Computed values

Hf2SSeTe2 (Pmm2, orthorhombic) (at 1 GPa) was studied in HSE, where its computed band-gap energy equals 0.00 eV.
Within LDA, ScSe3 (Cmcm) (-1.2% uniaxial strain along [010]) is found to have a computed band-gap energy of 0.00 eV.
TaMnCoAl (F-43m, cubic) (+1.6% biaxial strain in the (110) plane) was studied in HSE03, where its computed band-gap energy equals 1.08 eV.
Within LDA, C8H6Te2 (P21/c, monoclinic) is found to have a computed band-gap energy of 2.02 eV.
scheelite-type lutetium orthovanadate (I41/a, tetragonal) (-1.2% biaxial strain in the (110) plane) was studied in HSE, where its computed band-gap energy equals 4.06 eV. In experiments on unstrained LuVO4 (I41/amd), the band gap is 3.87 eV (luminescence excitation spectra).
Within r²SCAN+rVV10, MgTeMoO6 (P21212, orthorhombic) (+3% biaxial strain in the (001) plane) is found to have a computed band-gap energy of 3.30 eV.
CsZnCoH6 (P312, trigonal) was studied in HSE, where its computed band-gap energy equals 3.09 eV.
HfVPtS6 (Cm) was studied in HSE, where its computed band-gap energy equals 0.92 eV.